Computed values

* Ga3NP2 (space group P3m1): DFT (PBE) formation energy -0.22 eV/atom
* orthorhombic tridymite (SiO2) (space group C2221), (001) in-plane biaxial strain of +2%: DFT (PBE) theoretical band gap 5.46 eV; vs observed: unstrained SiO2 (phase not stated): band gap 8.6 eV
* C2Si3 (space group Cm): MACE-MPA-0 (machine-learned potential) volume 12.1 Å³/atom
* Pb4Si3C (space group P3m1): DFT (PBE) density 6.857 g/cm³, mean distance to the nearest neighbour 2.480 Å, lattice constant a 4.271 Å, lattice constant c 14.18 Å, mean distance from the Pb site to its first shell of neighbours 2.677 Å
* FeMnO3 (space group R3c), 3 GPa: DFT (r2SCAN) net magnetic moment 1.58 μB/atom
* PdFe (space group P63/mmc): DFT (PBE) bulk modulus 167 GPa
* In3Al2P4Sb (space group P1), on the lattice of In3Al2As4Sb: hybrid DFT (HSE06) theoretical smallest direct gap 1.108 eV
* SnZrBa2O6 (space group Fm-3m): DFT (PBE) density 6.466 g/cm³, mean distance to the nearest neighbour 2.277 Å, lattice constant a 8.417 Å, mean distance from the Zr site to its 6 nearest neighbours 2.108 Å
* TaLuO4 (space group P21/c): DFT (PBE) density 9.219 g/cm³, mean distance to the nearest neighbour 2.000 Å, lattice constant a 7.599 Å, lattice constant b 5.304 Å, lattice constant c 7.595 Å, β of the conventional cell 98.74 °; vs observed: TaLuO4 (phase not stated): density 9.75 g/cm³
* SnNiFe2 (space group Ama2): DFT (PBEsol) (remark: doubtful: it includes the strain energy of another functional's geometry) formation energy -0.03 eV/atom
* HfSSe, sheet: HSE06@PBE theoretical band gap 1.64 eV
* HfGe (space group F-43m): CHGNet 0.3.0 (machine-learned potential) (remark: without LO-TO splitting) highest zone-center phonon frequency 147 cm-1
* ordered Sn0.0625Si0.25Ge0.6875 (space group Pm), (010) in-plane biaxial strain of -1%: DFT (PBEsol) volume 22.5 Å³/atom
* In2GaAsSb2 (space group Pmn21), +1.2% uniaxial strain along [100]: DFT (PBEsol) longest distance from As to its first shell of neighbours 2.684 Å, mean transverse strain -0.312 %
* ordered Zn0.5Cd0.5Ga2O4 (space group F-43m), (001) in-plane biaxial strain of -1.5%: HSE06@PBE theoretical band gap 3.63 eV
* CrZr2Ag2F14 (space group C2): PBE+U net magnetic moment 0.21 μB/atom
* sulvanite-type NbCu3S4: MACE-MPA-0 (machine-learned potential) volume 21.4 Å³/atom; vs observed: volume 20.80 Å³/atom (294 K, diffraction)
* demicheleite-(Br) (BiSBr) (space group Pnma), +3% biaxial strain in the (100) plane, other dimensions held: PBE+D3(BJ) (remark: doubtful) hole mass (harmonic mean over directions) 1.230 m_e
* SnSi2O6 (space group C222), in the unit cell of TiSi2O6: DFT (PBEsol) theoretical smallest direct gap 3.353 eV
* B3PAs2 (space group Imm2): GFN1-xTB (tight binding) theoretical band gap 1.49 eV
* Si4Ge3C (space group P-43m), +1% axial strain in the [111] direction: SevenNet-0 (machine-learned potential) volume 18.5 Å³/atom
* Au3AgO2 (space group R-3m), (0001) in-plane biaxial strain of +1.5%: revPBE hole mass (harmonic mean over directions) 0.457 m_e, energy relative to the unstrained cell 1.933 meV/atom, mean in-plane stress, positive in tension 0.902 GPa
* Pt2CoFe (space group R3m): DFT (PBEsol) volume 13.3 Å³/atom
* PbSi4C5 (space group I-4): AM05 theoretical band gap 1.84 eV